Task: estimate the r2SCAN result for La2Hf2O7 pyrochlore.
Answer: phonon thermal conductivity κph in the direction where it is highest, from the Boltzmann equation with r2SCAN at 300 K 2.92 W/(m K) and phonon thermal conductivity divided by linear expansion coefficient at 300 K from r2SCAN 0.32 MW/m

Task: estimate the r2SCAN result for HgMn2S3 in P3m1 (temperature: 300) (remark: without scattering by spins).
Answer: phonon thermal conductivity κph in the direction where it is highest, from the Boltzmann equation with r2SCAN at 300 K 2.39 W/(m K), direction-averaged phonon thermal conductivity of the isotopically pure crystal at 300 K from the Boltzmann transport equation with r2SCAN 1.72 W/(m K), κL along a at 300 K (BTE, r2SCAN) 2.39 W/(m K), κph(300 K) parallel to b from the Peierls–Boltzmann equation at the r²SCAN level 2.39 W/(m K) and κL along c at 300 K (r2SCAN-BTE) 0.37 W/(m K)

Task: estimate the r2SCAN+rVV10 result for MgTe in Fm-3m (temperature: 300).
Answer: phonon thermal conductivity κph in the direction where it is highest, from the Boltzmann equation with r2SCAN at 300 K 5.09 W/(m K), direction-averaged phonon thermal conductivity of the isotopically pure crystal at 300 K from the Boltzmann transport equation with r2SCAN 5.17 W/(m K), four-phonon contribution to the total scattering rate of heat-carrying phonons at 300 K (BTE, r2SCAN) 23.0 %, phonon mean-free-path at a normalised accumulated thermal conductivity of 0.5 at 300 K (Peierls–Boltzmann equation, r²SCAN) 43.5 nm, κL along a at 300 K (BTE, r2SCAN) 5.09 W/(m K) and κph(300 K) parallel to b from the Peierls–Boltzmann equation at the r²SCAN level 5.09 W/(m K)

Task: estimate the r2SCAN result for HfSnO4 in #65 (temperature: 300, grain: 20).
Answer: phonon thermal conductivity κph in the direction where it is highest, from the Boltzmann equation with r2SCAN at 300 K 46.49 W/(m K), direction-averaged phonon thermal conductivity of the isotopically pure crystal at 300 K from the Boltzmann transport equation with r2SCAN 33.52 W/(m K), four-phonon contribution to the total scattering rate of heat-carrying phonons at 300 K (BTE, r2SCAN) 3.7 %, phonon mean-free-path at a normalised accumulated thermal conductivity of 0.5 at 300 K (Peierls–Boltzmann equation, r²SCAN) 75.0 nm, κL along a at 300 K (BTE, r2SCAN) 25.27 W/(m K) and κph(300 K) parallel to b from the Peierls–Boltzmann equation at the r²SCAN level 26.92 W/(m K)

Experimentally, WS2 (P63/mmc) has a thermal conductivity of 124 W/(m K) (in the basal plane, 295 K).
Q: What does r2SCAN+rVV10 give for 2H-WS2 in #194 (temperature: 300)?
A: The phonon thermal conductivity κph in the direction where it is highest, from the Boltzmann equation with r2SCAN at 300 K is 197.85 W/(m K), the direction-averaged phonon thermal conductivity of the isotopically pure crystal at 300 K from the Boltzmann transport equation with r2SCAN is 176.02 W/(m K), the four-phonon contribution to the total scattering rate of heat-carrying phonons at 300 K (BTE, r2SCAN) is 5.0 %, the phonon mean-free-path at a normalised accumulated thermal conductivity of 0.5 at 300 K (Peierls–Boltzmann equation, r²SCAN) is 354.4 nm, the κL along a at 300 K (BTE, r2SCAN) is 197.85 W/(m K) and the κph(300 K) parallel to b from the Peierls–Boltzmann equation at the r²SCAN level is 197.85 W/(m K).

Q: What does r2SCAN give for ZrSn2O6 in #31?
A: The phonon thermal conductivity κph in the direction where it is highest, from the Boltzmann equation with r2SCAN at 300 K is 33.76 W/(m K).

Q: What does r2SCAN give for Mg2GaSbN4 in Pc (temperature: 300)?
A: The phonon thermal conductivity κph in the direction where it is highest, from the Boltzmann equation with r2SCAN at 300 K is 55.31 W/(m K), the direction-averaged phonon thermal conductivity of the isotopically pure crystal at 300 K from the Boltzmann transport equation with r2SCAN is 53.46 W/(m K), the four-phonon contribution to the total scattering rate of heat-carrying phonons at 300 K (BTE, r2SCAN) is 2.3 %, the phonon mean-free-path at a normalised accumulated thermal conductivity of 0.5 at 300 K (Peierls–Boltzmann equation, r²SCAN) is 344.0 nm, the κL along a at 300 K (BTE, r2SCAN) is 55.29 W/(m K) and the κph(300 K) parallel to b from the Peierls–Boltzmann equation at the r²SCAN level is 50.90 W/(m K).

Q: What does r2SCAN+rVV10 give for CdBr in #194 (temperature: 300)?
A: The phonon thermal conductivity κph in the direction where it is highest, from the Boltzmann equation with r2SCAN at 300 K is 1.65 W/(m K), the direction-averaged phonon thermal conductivity of the isotopically pure crystal at 300 K from the Boltzmann transport equation with r2SCAN is 1.33 W/(m K), the four-phonon contribution to the total scattering rate of heat-carrying phonons at 300 K (BTE, r2SCAN) is 28.2 %, the phonon mean-free-path at a normalised accumulated thermal conductivity of 0.5 at 300 K (Peierls–Boltzmann equation, r²SCAN) is 22.8 nm, the κL along a at 300 K (BTE, r2SCAN) is 1.65 W/(m K) and the κph(300 K) parallel to b from the Peierls–Boltzmann equation at the r²SCAN level is 1.65 W/(m K).

Task: estimate the r2SCAN result for SrOs3PtSb12 in R-3 (temperature: 300).
Answer: phonon thermal conductivity κph in the direction where it is highest, from the Boltzmann equation with r2SCAN at 300 K 5.71 W/(m K), direction-averaged phonon thermal conductivity of the isotopically pure crystal at 300 K from the Boltzmann transport equation with r2SCAN 5.26 W/(m K), proportion of the scattering of heat-conducting phonons due to four-phonon processes at 300 K with the r²SCAN meta-GGA 12 %, phonon mean-free-path at a normalised accumulated thermal conductivity of 0.5 at 300 K (Peierls–Boltzmann equation, r²SCAN) 81.6 nm, κL along a at 300 K (BTE, r2SCAN) 4.99 W/(m K) and κph(300 K) parallel to b from the Peierls–Boltzmann equation at the r²SCAN level 4.99 W/(m K)

As measured, CuP2 (P21/c) has a thermal conductivity of 4.66 W/(m K) (single crystal, in the basal plane, 300 K, less the electrons' part, steady-state comparative method).
Task: estimate the r2SCAN result for CuP2 in P21/c (temperature: 300).
Answer: phonon thermal conductivity κph in the direction where it is highest, from the Boltzmann equation with r2SCAN at 300 K 3.42 W/(m K), direction-averaged phonon thermal conductivity of the isotopically pure crystal at 300 K from the Boltzmann transport equation with r2SCAN 2.86 W/(m K), four-phonon contribution to the total scattering rate of heat-carrying phonons at 300 K (BTE, r2SCAN) 21.0 %, phonon mean-free-path at a normalised accumulated thermal conductivity of 0.5 at 300 K (Peierls–Boltzmann equation, r²SCAN) 58.8 nm, κL along a at 300 K (BTE, r2SCAN) 3.22 W/(m K) and κph(300 K) parallel to b from the Peierls–Boltzmann equation at the r²SCAN level 2.59 W/(m K)

In the lab, AlN (P63mc) shows a thermal conductivity of 260 W/(m K) (substrate ceramic).
Task: estimate the r2SCAN+rVV10 result for zinc blende AlN (temperature: 300).
Answer: phonon thermal conductivity κph in the direction where it is highest, from the Boltzmann equation with r2SCAN at 300 K 321.45 W/(m K), direction-averaged phonon thermal conductivity of the isotopically pure crystal at 300 K from the Boltzmann transport equation with r2SCAN 321.80 W/(m K), four-phonon contribution to the total scattering rate of heat-carrying phonons at 300 K (BTE, r2SCAN) 2.0 %, phonon mean-free-path at a normalised accumulated thermal conductivity of 0.5 at 300 K (Peierls–Boltzmann equation, r²SCAN) 173.5 nm, κL along a at 300 K (BTE, r2SCAN) 321.45 W/(m K) and κph(300 K) parallel to b from the Peierls–Boltzmann equation at the r²SCAN level 321.45 W/(m K)

Task: estimate the r2SCAN result for MgCo2O4 in #227 (temperature: 300).
Answer: phonon thermal conductivity κph in the direction where it is highest, from the Boltzmann equation with r2SCAN at 300 K 64.32 W/(m K), direction-averaged phonon thermal conductivity of the isotopically pure crystal at 300 K from the Boltzmann transport equation with r2SCAN 65.08 W/(m K), four-phonon contribution to the total scattering rate of heat-carrying phonons at 300 K (BTE, r2SCAN) 1.9 %, phonon mean-free-path at a normalised accumulated thermal conductivity of 0.5 at 300 K (Peierls–Boltzmann equation, r²SCAN) 201.4 nm, κL along a at 300 K (BTE, r2SCAN) 64.32 W/(m K) and κph(300 K) parallel to b from the Peierls–Boltzmann equation at the r²SCAN level 64.32 W/(m K)